DFT results

crystal & symmetry & system & method & V/N [A^3/atom] & measured \\
\hline
wurtzite InN & P63mc & +0.75% biaxial strain in the (10-10) plane & GFN1-xTB (tight binding) & 17.6 & unstrained InN (P63mc): volume 15.39 Å³/atom (diffraction) \\
LuF$_{3}$ & P$\bar{3}$m1 & -1.2% [0001] uniaxial strain & PBE+D3 & 14.0 & - \\